At the r2SCAN+rVV10 level, NiRuSc₂ (space group No. 123) (at 10 GPa) shows a cell volume per atom of 14.8 Å3/atom.
At the PET-OMat-S (machine-learned potential) level, Al₅PAs₂Sb₂ (space group No. 44) shows a cell volume per atom of 25.5 Å3/atom.
According to PET-MAD-S 1.6+D3(BJ) (machine-learned potential), Zn₂SiO₄ (space group No. 55) has a cell volume per atom of 9.0 Å3/atom. As measured, Zn2SiO4 (R-3) has a volume of 12.46 Å³/atom (diffraction).
According to DFT-r2SCAN, ZnPtBaGe₂ (space group No. 119) has a cell volume per atom of 21.5 Å3/atom.
At the SCAN+rVV10 level, AlNaPo₂ (space group No. 140) shows a cell volume per atom of 30.3 Å3/atom.
At the MACE-MPA-0 (machine-learned potential) level, CdPdInBa (space group No. 160) shows a cell volume per atom of 29.6 Å3/atom.
At the SCAN+rVV10 level, LiS₈ (space group No. 5) shows a cell volume per atom of 21.0 Å3/atom.
At the rVV10 level, Pd₂KP₂ (space group No. 139) shows a cell volume per atom of 21.5 Å3/atom.
At the r2SCAN+D3(BJ) level, HfNa₂Cs₂Te₄ (space group No. 21) shows a cell volume per atom of 42.7 Å3/atom.
According to DFT-PBEsol, SnHgCu₂S₄ (space group No. 121) has a cell volume per atom of 20.8 Å3/atom.
At the GAM level, In3Ga2As2P3 (space group R3m) shows a cell volume per atom of 25.8 Å3/atom.
At the PET-MAD-S 1.6 (machine-learned potential) level, Al₂Cu₂Ag (space group No. 156) shows a cell volume per atom of 15.0 Å3/atom.
According to OFR2, SrZnSi3 (space group I4mm) has a cell volume per atom of 19.1 Å3/atom.
At the DFT-PBEsol level, Sc2RhNi (space group P4/mmm) shows a cell volume per atom of 15.7 Å3/atom.
At the DFT-PBEsol level, BeSrSbH (space group No. 156) (-1.5% uniaxial strain along [0001]) shows a cell volume per atom of 18.3 Å3/atom.
At the SevenNet-l3i5 (machine-learned potential) level, Bi₂CoO₆ (space group No. 162) shows a cell volume per atom of 13.4 Å3/atom.
At the MACE-MPA-0 (machine-learned potential) level, Mg₂PbGeBi₄ (space group No. 82) shows a cell volume per atom of 38.0 Å3/atom.
At the DFT (LDA) level, NbV3C4 (space group Pm-3m) shows a cell volume per atom of 9.2 Å3/atom.
According to TM, Pd₄Ge (space group No. 65) has a cell volume per atom of 15.6 Å3/atom.
According to optPBE-vdW, AgLaAs (space group No. 194) has a cell volume per atom of 24.3 Å3/atom.
According to DFT-r2SCAN, Zn₂MgO₃ (space group No. 157) has a cell volume per atom of 11.8 Å3/atom.
At the DFT (LDA) level, ZnAu₃ (space group No. 139) shows a cell volume per atom of 16.0 Å3/atom. When ZnAu3 (Cmce) is measured, the volume is 16.26 Å³/atom (diffraction).
According to r2SCAN+D3(BJ), CuRh₂Ba (space group No. 166) has a cell volume per atom of 22.3 Å3/atom.
At the DFT-PBEsol level, IrAgS₂ (space group No. 166) shows a cell volume per atom of 19.2 Å3/atom.
At the spline MEAM (force field) level, BC8 Si (at 1.5 GPa) shows a cell volume per atom of 17.1 Å3/atom. In the lab, Si (Ia-3) at ambient pressure shows a volume of 18.26 Å³/atom (diffraction).
According to PET-OMAD-S (machine-learned potential), Al₂CaSrSi₂O₈F₂ (space group No. 5) has a cell volume per atom of 11.1 Å3/atom.
According to DFT-PBEsol, NiCo₄Sc₅ (space group No. 123) has a cell volume per atom of 14.6 Å3/atom.
At the DFT-PBEsol level, Ti₂WSiC₄ (space group No. 156) shows a cell volume per atom of 12.2 Å3/atom.
According to optB88-vdW, AlZr₄ (space group No. 87) has a cell volume per atom of 21.5 Å3/atom.
According to DFT (LDA), CaTlInBr3Cl (space group Cm) (remark: doubtful: it relaxed to a cell whose proportions differ from the given one's by over 8%) has a cell volume per atom of 29.1 Å3/atom.
At the DFT-HSE06 level, AlAg₄ (space group No. 65) shows a cell volume per atom of 18.8 Å3/atom.
According to PET-OMat-S+D3(BJ) (machine-learned potential), Al3As2Sb (space group I-4m2) (+0.75% biaxial strain in the (110) plane) has a cell volume per atom of 25.0 Å3/atom.